PET-OMAD-S (machine-learned potential) run on Hg3STe2 (space group P3m1), +1.5% uniaxial strain along [0001] (remark: without LO-TO splitting) finished: highest Γ-point phonon frequency = 235 cm-1
GGA-PBE run on rhombohedral LiFePO4 (space group R-3, rhombohedral), +3% (0001) biaxial strain (remark: not the ground state) finished: ε_zz (z normal to the (0001) plane) = -1.887 %
WC run on wurtzite AlSb (space group P63mc) (remark: without LO-TO splitting) finished: highest Γ-point phonon frequency = 321 cm-1; vs measured: AlSb (F-43m): highest zone-centre phonon 319 cm⁻¹ (infrared reststrahlen reflectivity)
PBE+D3(BJ) run on monoclinic HfPtSe4 (space group P2/m, monoclinic), 6 GPa finished: cell parameter a = 5.565 angstrom, cell length b = 3.682 angstrom, lattice parameter c = 5.874 angstrom, density = 9.527 g/cm^3, mean nearest-neighbour distance = 2.557 angstrom, shortest Pt–neighbor distance in the first coordination shell = 2.519 angstrom
HSE run on tetragonal Sr3HfMn2O9 (space group P4mm, tetragonal) finished: calculated E_gap = 0.00 eV
AM05 run on hexagonal ZrCrN2 (space group P-6m2, hexagonal) finished: magnetic moment per atom = 0.42 Bohr magnetons per atom
r²SCAN run on B1 PbTe finished: atomic volume = 34.7 Å³/atom; vs measured: volume 33.61 Å³/atom (298 K, diffraction)
r²SCAN+rVV10 run on rhombohedral CrCl3 (space group R-3, rhombohedral), uniaxial strain ∥ [11-20]: -1.5% finished: cell parameter a = 5.957 angstrom, lattice parameter c = 17.28 angstrom, density = 3.001 g/cm^3, mean nearest-neighbour distance = 2.339 angstrom, shortest Cl–neighbor distance in the first coordination shell = 2.337 angstrom, distance from Cl to its farthest first-shell neighbor = 2.346 angstrom; vs measured: unstrained CrCl3 (FeCl3 type, R-3): a = 6 Å; unstrained CrCl3 (hexagonal): density 2.87 g/cm³ (298 K)
AM05 run on monoclinic AgInSb2 (space group C2/m, monoclinic) finished: atomic volume = 24.7 Å³/atom
GGA-PBE run on rutile-type CrO2, -1.6% (110) biaxial strain finished: magnetic moment per atom = 0.67 Bohr magnetons per atom; vs measured: unstrained CrO2 (P42/mnm): saturation moment per atom 0.677 μB
MS2 run on trigonal InGa4AlAs6 (space group P3m1, trigonal) (remark: doubtful: it includes the strain energy of another functional's geometry) finished: formation enthalpy = -0.34 eV atom⁻¹
HSE run on zinc-blende Si0.5Ge0.5 (space group F-43m, cubic) finished: calculated smallest direct gap = 2.045 eV